1. SbGaSe₂Te (Pm): HSE06+D3 average interlayer distance d 10.19 Å
2. dilithium peroxide (LiO) (C2/m): DFT (PBEsol) volume 8.8 Å³ per atom [experiment: LiO (P63/mmc): volume 8.47 Å³/atom (diffraction)]